DFT results

crystal	space group	system	method	remark	result	experiment
GaY2BN4	Pm	-	HSEsol	-	calculated minimum direct energy gap 2.900 eV	-
Co4GeSi3	R3	at 6 GPa	DFT (PBE)	-	V/N 11.0 Å^3/atom	-
Ta3Hf4VSi8	Pmm2	-	DFT (PBEsol)	-	calculated band-gap energy 0.00 eV	-
MgBi2TiO6	R-3	-	DFT (PBEsol)	-	V/N 12.2 Å^3/atom	-
HfZrSO	P3m1	-	DFT (PBEsol)	-	lowest optical phonon frequency at Γ (imaginary shown as negative) 133.9 cm-1	-
perovskite potassium magnesium fluoride	-	-	DFT (PBEsol)	-	static dielectric constant ε_0 6.8	static permittivity 5.39 (single crystal, infrared reflectivity at room temperature)
zincblende aluminum phosphide	-	-	DFT (PBE)	-	V/N 20.9 Å^3/atom	-
YIn2AlO6	R3	+1.6% axial strain in the [0001] direction	SCAN	-	electron effective mass 0.32 m₀	-
Ba2BiNbO6	P4/mmm	on the lattice of Sr2BiNbO6	DFT (LDA)	-	near-Fermi-level density of states (DOS, window half-width ≈ 0.2 eV) 0.116 states/eV per atom	-
GeSc2Se2Te2	I-4m2	+1.6% biaxial (001) strain at constant perpendicular cell length	DFT (PBE)	-	strain energy per atom 5.290 meV per atom; direction-averaged in-plane stress σ_ip (positive for tension) 2.108 GPa	-
MgBi2TiS6	R3	-	vdW-DF-cx	-	hole effective mass (harmonic mean over directions) 0.672 m₀	-
NaYS2	R-3m	-	HSE06@PBE	-	calculated minimum direct energy gap 4.283 eV	-
SC16 gallium arsenide	-	under an applied pressure of 1 GPa	Tersoff (force field)	without LO-TO splitting	highest-frequency Γ mode without LO–TO splitting 322 cm-1	GaAs (F-43m) at ambient pressure: highest zone-centre phonon 269 cm⁻¹ (far-infrared ellipsometry)
TiAs (titanium arsenide)	Fm-3m	constrained to the ZrAs lattice	DFT (LDA)	-	near-Fermi-level density of states (DOS, window half-width ≈ 0.2 eV) 0.935 states/eV per atom; ⟨v_F⟩ 3.782 10⁵ m/s; modulus of rigidity (Hill average) 48.05 GPa; Hill-averaged Young's modulus 114.8 GPa; second-order elastic constant C11 145.6 GPa; second-order elastic constant C12 21.17 GPa	-
w-BN	P63mc	+1.5% uniaxial strain along [0001], other dimensions held	DFT (PBEsol)	-	calculated band-gap energy 4.93 eV	unstrained BN (hexagonal, P63/mmc): band gap 5.97 eV (bulk)
MoReSn2S8	Pmm2	uniaxial [001] strain of +1%, laterally clamped	LAK	-	calculated band-gap energy 0.00 eV	-
CuZnO2	R3m	-	DFT (PBEsol)	without LO-TO splitting	highest-frequency Γ mode without LO–TO splitting 485 cm-1	-
W3MoO12	P4/mmm	-2% axial strain in the [100] direction	DFT (PBEsol)	-	c-axis lattice parameter 3.809 Å; theoretical density 6.442 g/cm³; nearest-neighbor distance averaged over all atoms 1.882 Å; shortest Mo nearest-neighbour distance 1.855 Å; longest Mo bond length in the first coordination shell 1.905 Å; ⟨ε_⊥⟩ 0.146 %	-
gallium antimonide-I	-	-	DFT (PBEsol)	-	Vickers hardness (empirical model) 4.576 GPa; polycrystalline P-wave velocity 4.047 km/s; polycrystalline shear wave velocity 2.334 km/s; Debye temperature from elastic constants 252.3 K	microindentation hardness 4.48 GPa, longitudinal speed of sound 4.26 km/s (298 K), transverse speed of sound 2.52 km/s, Debye temperature 265.5 K (sphalerite, from elastic constants, from elastic moduli, at 0 K)
Sn3PbS2Se2	-	nanosheet	DFT (PBEsol)	doubtful	EA 3.41 eV	-
Ba2PbSnH8	P4mm	-	PET-MAD-S 1.6+D3(BJ) (machine-learned potential)	without LO-TO splitting	highest-frequency Γ mode without LO–TO splitting 1296 cm-1	-
SnSiGe2	Fmm2	+2% equibiaxial strain in (001)	DFT (PBEsol)	-	longest Si bond length in the first coordination shell 2.580 Å; ε_⊥ (normal to the (001) plane) -1.758 %	-
NaBiH6	R-3	+1.5% biaxial (0001) strain at constant perpendicular cell length	DFT (PBE)	-	calculated band-gap energy 0.00 eV	-
MoMnN	F222	-	DFT (PBE)	-	V/N 11.1 Å^3/atom	-
gamma′-TaCo3	-	-1.5% equibiaxial strain in (111)	DFT (PBEsol)	-	V/N 11.3 Å^3/atom	unstrained TaCo3 (Pm-3m): volume 12.36 Å³/atom (diffraction)
fcc cobalt	-	-	DFT (PBEsol)	-	near-Fermi-level density of states (DOS, window half-width ≈ 0.2 eV) 1.141 states/eV per atom; ⟨v_F⟩ 3.757 10⁵ m/s; spin polarization ratio near the Fermi energy -73.02 %; modulus of rigidity (Hill average) 116.4 GPa; Hill-averaged Young's modulus 301.0 GPa; second-order elastic constant C11 332.9 GPa	Young's modulus 199.7 GPa (β (fcc), 298 K), C11 225 GPa (298 K); Co (P63/mmc): shear modulus 76.5 GPa
ZrW2TiSi4	Pmm2	-0.5% equibiaxial strain in (100)	DFT (LDA)	-	V/N 15.1 Å^3/atom	-
LaBiFe2O6	R3	+2% equibiaxial strain in (0001)	DFT (PBE)	-	V/N 12.9 Å^3/atom	-
NiS3	Pmmm	-	DFT (PBEsol)	-	heat of formation -0.01 eV atom⁻¹	-
Ta3WN4	Imm2	+2% biaxial strain in the (010) plane	SevenNet-l3i5 (machine-learned potential)	-	strain energy per atom 18.63 meV per atom; direction-averaged in-plane stress σ_ip (positive for tension) 13.41 GPa	-
NiPt	R-3m	-	DFT (PBE)	-	near-Fermi-level density of states (DOS, window half-width ≈ 0.2 eV) 1.402 states/eV per atom; ⟨v_F⟩ 3.456 10⁵ m/s; spin polarization ratio near the Fermi energy -61.15 %; largest local spin magnetic moment μ_spin 0.773 μ_B	Ni0.5Pt0.5 (alloy, Fm-3m): ordered moment 0.28 μB (for Ni, magnetic diffuse neutron scattering)
hexagonal lithium zinc antimonide	P63mc	-	r²SCAN+rVV10	-	V/N 20.0 Å^3/atom	-